crystal; symmetry; system; theory; remark; result; observed
Cu₅MnAs; P4/mmm; -; r2SCAN+rVV10; -; "density of states within about 0.2 eV of the Fermi level 0.433 states/eV per atom; spin polarisation near the Fermi level -15.63 %; largest spin moment on one atom 4.068 μB"; -
L12 Pt₃Co; -; +1.5% [110] uniaxial strain, lateral dimensions fixed; DFT-PBEsol; doubtful; magnetic moment 0.72 μB/atom; unstrained Co0.25Pt0.75 (Pm-3m): saturation moment per atom = 0.61 μB